Simulation summary

When Hf3MoN4 (hafnium molybdenum nitride) (I4/mmm, #139) is calculated with PET-OMAD-S (machine-learned potential) (remark: without LO-TO splitting), the top zone-centre optical mode is 586 cm^-1.
When WSSe (P-6m2, #187) ([1-100]–[0001] shear strain: +3.6%) is calculated with r2SCAN-L, the calculated minimum direct band gap is 1.013 eV. In the lab, WSSe (alloy, P63/mmc) shows an optical gap of 1.77 eV (1 layer, micro-photoluminescence peak).
We ran DFT-PBEsol on Ag4SnSb (silver tin antimonide) (P4mm, #99) and found that its cell volume per atom is 20 Å³/atom.
When InAl2As3 (indium aluminum arsenide) (I-4m2, #119) is calculated with DFT (r2SCAN), the cell volume per atom is 25 Å³/atom.
We ran hybrid DFT (HSE06) on Fe3GaSi2 (P6/mmm) (+1.6% biaxial strain in the (0001) plane) and found that its electronic DOS in a window of about ±0.4 eV centered on the Fermi energy is 0.297 states/eV per atom, its largest normal-mode wavenumber at the simulation cell's Brillouin-zone center is 423.0 cm^-1, its maximum local spin moment is 2.684 μ_B, its total energy per atom referenced to zero strain is 6.909 meV atom⁻¹ and its half-trace of the in-plane stress tensor (compression negative) is 4.568 GPa.
When wurtzite SiC (uniaxially strained by -3% along [0001]) is calculated with PBEsol on HSE06 bands + spin-orbit coupling (remark: doubtful), the μp at 300 K (isotropic average) is 466.1 cm²/Vs and the average hole mobility perpendicular to the stress at 300 K is 223.7 cm²/Vs. In experiments on unstrained SiC (6H, P63mc), the hole mobility is 40 cm²/(V s) (300 K, drift mobility).
We ran r2SCAN0 on Ba3Mg2As4 (barium magnesium arsenide) (C2/m, #12) and found that its calculated minimum direct band gap is 1.114 eV.
When Nb2MoCo intermetallic (P4/mmm, #123) (uniaxial [001] strain of +3.6%, laterally clamped) is calculated with DFT (r2SCAN), the frequency of the lowest Γ-point optical mode (negative values denote imaginary frequencies) is 101.5 cm^-1.
We ran BLYP on SrZrBi2O8 (strontium zirconium bismuth oxide) (C2/m, #12) and found that its cell volume per atom is 16 Å³/atom.
We ran evGW@r2SCAN on SrCaMgS3 (C2/c) and found that its calculated VBM–CBM gap is 4.7 eV.
When ordered RbGa0.5Al0.5O2 (I-4, #82) is calculated with DFT-PBEsol, the cell volume per atom is 16 Å³/atom.
We ran hybrid DFT (HSE06) on LiPtGa (P63/mmc) and found that its electronic DOS in a window of about ±0.2 eV centered on the Fermi energy is 0.282 states/eV per atom.
When Pd2CuZn intermetallic (P4mm, #99) is calculated with DFT-PBEsol, the frequency of the lowest Γ-point optical mode (negative values denote imaginary frequencies) is 125.9 cm^-1.
When Ti2TaAl3 (Pmmm) is calculated with HSE12s, the bulk modulus B0 is 137 GPa.
We ran rVV10 on BiSb3S4Te2 (Cm, #8) and found that its calculated VBM–CBM gap is 0.6 eV.
When Sc2YAl2N5 (R3m) (+3% biaxial strain in the (0001) plane, other dimensions held) is calculated with DFT (r2SCAN) (remark: without LO-TO splitting), the top zone-centre optical mode is 673 cm^-1.